First-principles data

* AlB2-type LuB2: B3LYP cell length a 3.251 Å, c-axis length 3.745 Å; vs lab value: a = 3.244, c = 3.706 Å (diffraction)
* kagome Fe3Sn2: optB88-vdW spin magnetic moment of Fe 2.13 μ_B; vs lab value: ordered moment 2.1 μB (single crystal, for Fe, 5 K, saturation magnetization per Fe)
* brunogeierite (Fe2GeO4): revTPSS enthalpy of formation -1.26 eV atom⁻¹
* hexagonal ReB4 (P63/mmc, no. 194): vdW-DF2 enthalpy of formation -0.07 eV atom⁻¹
* rock-salt NaBr (Fm-3m): r²SCAN TO(Γ) frequency 139 cm⁻¹; vs lab value: zone-centre TO phonon 134 cm⁻¹ (infrared reflectivity oscillator fit)
* chalcopyrite CuInS2 (I-42d): vdW-DF2 (remark: without LO-TO splitting) maximum zone-center phonon frequency (no LO-TO splitting) 273 cm⁻¹; vs lab value: highest zone-centre phonon 328 cm⁻¹ (infrared spectroscopy)
* iridarsenite (IrAs2) (P21/c, no. 14): vdW-DF2 cell length a 6.355 Å, unit-cell edge length b 6.346 Å, c-axis length 6.444 Å, interaxial angle β 112.49 °; vs lab value: a = 6.055, b = 6.072, c = 6.159 Å (powder, on the paper's own axes)
* dwornikite (NiSO4·H2O): HSE06+D3 (remark: D3 may have made this false; near a switch in D3) elastic stiffness constant C33 102 GPa, elastic stiffness constant C44 37.7 GPa, elastic stiffness constant C66 28.6 GPa
* B2 ScRu: r2SCAN0 cell length a 3.183 Å; vs lab value: a = 3.203 Å (CsCl type)
* rutile-type FeF2: BEEF-vdW spin magnetic moment of Fe 3.38 μ_B; vs lab value: ordered moment 3.93 μB (rutile, single crystal, for Fe, high-energy nonresonant magnetic x-ray diffraction)
* orthorhombic Na2SiO3 (Cmc21, no. 36): revPBE+D3 computed minimum direct band gap 4.54 eV
* cryolite (Na3AlF6): revPBE static k value 8.2; vs lab value: static permittivity 6 (bulk value)